DFT results

HfTaCN (#1), Bi dopant on a Hf site (Bi_{Hf}) (site 2 of 3), 1 of 6 replaced by PBEsol => density of states within about 0.4 eV of the Fermi level 0.286 states/eV per atom
CdIn₄As₄S (#160), (112̄0)-oriented surface, thickness t = 4.3 Å by PET-OMAD-S (machine-learned potential) => surface energy 0.4 J/m2
Cd₅S₄Te (#160), (112̄0)-oriented surface, thickness t = 6.3 Å by PBEsol => mean distance to the nearest neighbour 2.506 Å, distance between the film's outermost nuclei 5.156 Å, shortest distance between two atoms 2.452 Å
BiVC₂, two-dimensional structure by LDA (remark: doubtful) => electron affinity 5.4 eV
Cs₂LaYZn₂Te₆ (#12) by HSE06@PBE => computed band gap 2.2 eV
TiNb₃Al₂C₂ (#156), neutral Nb vacancy defect (v_{Nb}) (site 2 of 3), cell size N_atoms = 32 by PBE => density of states within about 0.4 eV of the Fermi level 0.354 states/eV per atom
Sb₈TeSe₄S₇ (#6) by PBE+D3(BJ) => electron effective mass 0.32 m_e
IrO2 (P42/mnm) by PBE (remark: doubtful) => formation energy -0.8 eV/atom [expt.: formation enthalpy -243 kJ/mol (298 K, Barin thermochemical tables)]
GaAlN₂ (#8), C dopant on a N site (C_{N}) (site 2 of 6), 1 of 12 replaced by r²SCAN+D3(BJ) (remark: doubtful: it includes the strain energy of another functional's geometry) => substitution energy 4.3 eV
zinc aluminate spinel (#227) by LDA => density 4.747 g/cm³, mean distance to the nearest neighbour 1.902 Å, lattice constant a 8.006 Å, mean distance from Zn to its 4 nearest neighbours 1.924 Å [expt.: density 4.58 g/cm³ (293 K), a = 8.085 Å (gahnite, spinel, 299 K, X-ray diffraction)]
rock-salt hafnium nitride (#225), neutral Hf vacancy defect (v_{Hf}), cell size N_atoms = 32 by rev-vdW-DF2 => density of states within about 0.4 eV of the Fermi level 0.286 states/eV per atom
Mg2Pb (Fm-3m) by PBEsol => volume 27 Å³/atom [expt.: volume 26.38 Å³/atom (293 K, diffraction)]
gamma''-iron mononitride, (110)-oriented surface, thickness t = 16.2 Å by MACE-MPA-0 (machine-learned potential) => surface energy 0.8 J/m2
NaLaOSe (#160), neutral Cu in an interstitial position (Cuᵢ), cell size N_atoms = 28 by LDA => computed widest gap near the Fermi level 1.312 eV, computed gap between filled and empty levels 0.000 eV
ZrSnS4 (Imma), (110) surface, 5.1 Å film by PBEsol => ionization potential 6.0 eV
TaW₂Si₆ (#12), (100)-oriented surface, thickness t = 7.9 Å by PBEsol => density of states within about 0.2 eV of the Fermi level 0.563 states/eV per atom